First-principles data

Within MACE-MPA-0+D3(BJ) (machine-learned potential), Cs₄KCuO₂S (No. 123) is found to have a cell volume per atom of 33.4 Å³/atom.
Within r²SCAN, Ti₂GaN (No. 160) (on the lattice of Ti2AlN) is found to have a calculated VBM–CBM gap of 0.00 eV.
Within GGA-PBEsol, Ti3TaIr2 (Cmmm) is found to have a formation enthalpy of -0.65 eV/atom.
Within GGA-PBEsol, full-Heusler MnFe₂Si (+1.5% uniaxial strain along [001]) is found to have a density of electronic states g(E) within roughly 0.2 eV on either side of the Fermi level of 0.957 states/eV per atom, a Fermi velocity averaged over the Fermi surface of 1.360 10⁵ m/s, a spin polarization P close to the Fermi level of 97.81 %, a largest local spin magnetic moment μ_spin of 2.401 μ_B, an E(ε) − E(0) of 0.030 meV atom⁻¹ and a uniaxial normal stress (compression negative) of 0.629 GPa.
Experimentally, unstrained SiC (3C, F-43m) has a smallest direct gap of 5.8 eV (X5v-X1c critical point transition, assigned with band calculation, reflectivity). Within GGA-PBEsol, 3C-carborundum (No. 216) (+1.5% biaxial strain in the (110) plane, other dimensions held) is found to have a calculated minimum vertical band gap of 4.274 eV.
AgZn₂InSe₄ (No. 121) (-4.5% biaxial strain in the (001) plane) was studied in PET-OMat-S+D3(BJ) (machine-learned potential), where its E(ε) − E(0) equals 17.79 meV atom⁻¹ and its ⟨σ_∥⟩ (tension positive) equals -2.631 GPa.
Li₄NiZn₃ (No. 123) was studied in r²SCAN, where its cell volume per atom equals 13.4 Å³/atom.
Zn2SO (P-4m2) was studied in GGA-PBEsol, where its max. Γ phonon freq. (computed cell) equals 424.1 1/cm.
Within r²SCAN, V₃CrRu₄ (No. 229) (remark: doubtful) is found to have an arithmetic mean of the Voigt and Reuss shear moduli of 113.0 GPa, a polycrystalline Young's modulus (Hill) of 294.4 GPa, a max. Γ phonon freq. (computed cell) of 275.5 1/cm, a ν (Hill average) of 0.302, a v_L (polycrystal) of 6.506 km s⁻¹ and a shear sound speed (polycrystalline) of 3.463 km s⁻¹.
In experiments on unstrained AlSb (F-43m), the highest zone-centre phonon is 319 cm⁻¹ (infrared reststrahlen reflectivity). Within HSEsol, aluminium antimonide (No. 194) (+2% biaxial strain in the (0001) plane, other dimensions held) (remark: without LO-TO splitting) is found to have a highest optical phonon frequency at Γ of 298 1/cm.
Ni₂AuGa (No. 123) was studied in LDA, where its lowest zone-center optical phonon frequency (negative if imaginary) equals 103.0 1/cm.
Within HSE06, Cs₂SrCdCl₆ (No. 225) is found to have a calculated minimum vertical band gap of 5.563 eV.